First-principles data

Calculations on Na6SbBi (space group P-6m2) with DFT-PBEsol yield a volume per atom of 29.6 Å³/atom.
Calculations on hexagonal cadmium telluride with PBEsol+D3(BJ) yield a volume per atom of 33.5 Å³/atom. In the lab, CdTe (F-43m) shows a volume of 34.01 Å³/atom (diffraction).
With DFT-PBEsol, we obtain for In$_3$GaP$_4$ (space group #38) a volume per atom of 24.0 Å³/atom.
Calculations on In3AsP2 (space group P4mm) with PET-OMat-S (machine-learned potential) yield a volume per atom of 23.0 Å³/atom.
With RPBE, we obtain for Be$_3$ZnSTe$_3$ (space group #160) a volume per atom of 22.9 Å³/atom.
Calculations on BaSrHfZrO6 (space group Pmmm) with PBE+D3(BJ) yield a volume per atom of 14.5 Å³/atom.
With PET-OMat-S (machine-learned potential), we obtain for ScCoRh (space group #74) a volume per atom of 15.1 Å³/atom.
Calculations on L10 PdPt (space group P4/mmm) with DFT-PBE yield a volume per atom of 15.4 Å³/atom.
With CHGNet 0.3.0 (machine-learned potential), we obtain for Ni3IrGe2Si2 (space group I4mm) a volume per atom of 13.1 Å³/atom.
With DFT-PBE, we obtain for α-germanium telluride a volume per atom of 28.2 Å³/atom. In experiments on GeTe (Fm-3m), the volume is 26.81 Å³/atom (diffraction).
With PBE+D3(BJ), we obtain for Cu2SeTe (space group Pmm2) a volume per atom of 19.4 Å³/atom.
With MACE-MPA-0+D3(BJ) (machine-learned potential), we obtain for ZnSn$_2$O$_5$ (space group #63) a volume per atom of 13.3 Å³/atom.